compound; space group; system; functional; remark; result; experimental value
HgZn12Hf11O36; P1; -; HSE06; -; formation energy per atom -2.50 eV/atom; -
Zr2Te7; P-31m; -; r2SCAN+rVV10; -; formation energy per atom -0.64 eV/atom; -
Nd5NSe4; C2/m; (10-1) surface; r2SCAN; -; work function 2.50 eV; -
LiGdMgN2; P2/m; -; HSE06; -; calculated electronic band gap 2.17 eV; -
HfSnSe3; Pnma; -; r2SCAN+rVV10; -; "ρ_calc 6.60 g/cc; energy above the convex hull of competing phases 0 meV/atom; E_coh 4.77 eV/atom"; -
AcMg3Sb3; R-3; -; G0W0 with spin-orbit coupling; -; calculated electronic band gap 1.44 eV; -
PdSe2O5; C2/c; -; G0W0 with the Bethe-Salpeter equation (from r2SCAN); -; "calculated optical bandgap at the G0W0/BSE level 1.84 eV; lowest direct excitonic transition energy from G₀W₀ and the Bethe–Salpeter equation 1.84 eV; calculated exciton binding energy Eb accounted for in the optical band gap 1.13 eV"; -
CaNi2Ga2; I4/mmm; -; r2SCAN; -; K0 84 GPa; -
pseudobrookite magnesium dititanate; -; -; DD-r2SCANH; -; calculated electronic band gap 5.20 eV; band gap = 3.6 eV (298 K)
Li3Rh4AgCd4Sn4; P-43m; -; r2SCAN+rVV10; -; "G-modulus 24 GPa; modulus of elasticity in tension 67 GPa"; -
rubidium niobate (RbNbO3); P2/c; -; r2SCAN; -; formation energy per atom -2.73 eV/atom; -
IrWTe4; Pmn21; -; r2SCAN+rVV10; the magnetic order is undecided; "site magnetic moment (max.) 0.74 μB; magnetization 0.00 T; magnitude of the spin polarisation P at the Fermi energy 34 %; energy change from FM to the most stable non-FM ordering -3 meV per magnetic atom"; -
yttrium carbodiimide (Y2(CN2)3); C2/m; interstitial hydrogen (H_i); r2SCAN, against HSE06's band edges; -; "depth of the donor charge transition level from the CBM 1.21 eV; distance of the deepest charge transition level from the closer band edge 1.21 eV; acceptor level above the VBM 2.35 eV; H⁺ interstitial formation energy at the valence band edge -0.64 eV"; -
MgTc2O8; P-3m1; -; r2SCAN; -; formation energy per atom -1.82 eV/atom; -
Sr2SiO4; Pnma; -; an estimate of Ce³⁺'s light (PBEsol ΔSCF and a learned potential's force constants); -; "estimated ΔE_Stokes(Ce³⁺) 0.42 eV; est. emission FWHM per band (Ce³⁺ doublet, 300 K) 269 meV"; -
CdBe4Te5; I-4m2; -; r2SCAN; -; net magnetization 0.00 μB per atom; -
NaAu3Zr2O6; C2/m; -; HSE06; -; calculated electronic band gap 2.96 eV; -
cubic perovskite BaNbO3; Pm-3m; (100) surface, slab: large; r2SCAN; -; hydrogen adsorption energy calculated with the r²SCAN functional -0.41 eV; -
Ac3Cu4Ge4; Immm; (121) surface plane; r2SCAN; -; surface energy 0.93 J m-2; -
Yb2NiZnSn2; Pmc21; (011) surface plane; r2SCAN; on the Yb2NiSn side of (011), N next to Yb, H to Ni and Yb; "r2SCAN activation energy for dissociation of adsorbed NH3 0.70 eV; TS energy for NH3 bond scission calculated with the r2SCAN meta-GGA -0.28 eV; r2SCAN energy of NH3 fragments coadsorbed on neighboring sites -1.35 eV"; -
Ca2Ag4Sn3GeCl16; P1; -; HSE06; -; calculated electronic band gap 3.30 eV; -
Al4SiC4; Pmmn; -; LDA; -; "hydrogenic donor binding energy 19.7 meV; effective donor Bohr radius aD 20.8 angstrom; total (electronic + ionic) dielectric constant ε0 for screening of a point charge 17.4"; -
orthorhombic MnNiSi; -; -; r2SCAN; -; "site magnetic moment (max.) 3.17 μB; magnetization 0.99 T; magnitude of the spin polarisation P at the Fermi energy 13 %; energy change from FM to the most stable non-FM ordering 53 meV per magnetic atom"; saturation moment per atom = 0.773 μB (300 K, at 20 kOe)
Y4CoIr3Al4; Pm; -; r2SCAN; -; formation energy per atom -0.84 eV/atom; -
pyrochlore Lu2V2O7; -; -; HSE06; -; mean atomic volume 11.0 Å^3/atom; -
N-wollastonite (YSiO2N); C2/c; -; an estimate of Ce³⁺'s light (r2SCAN+U ΔSCF and a learned potential's force constants, scaled to measurement); -; predicted energy of the 5d–4f luminescence of Ce³⁺ 3.13 eV; -
palladium dioxide (PdO2); Pnnm; -; r2SCAN+rVV10; -; K0 216 GPa; -
Ba2SeS; R-3m; -; HSE06; -; mean atomic volume 34.7 Å^3/atom; -
WRu2Zn; Fm-3m; -; PBEsol; -; net magnetization 0.00 μB per atom; -
Ca2La2Mn2O9; P321; -; HSE06; the magnetic order is undecided; "site magnetic moment (max.) 2.51 μB; magnetization 0.12 T; energy change from FM to the most stable non-FM ordering -2 meV per magnetic atom"; -
α-anhydrous zinc sulfate; -; -; r2SCAN; -; calculated direct gap Eg^dir 4.84 eV; -
ThPd5Cd2; Pbam; -; r2SCAN; -; "G-modulus 20 GPa; modulus of elasticity in tension 56 GPa"; -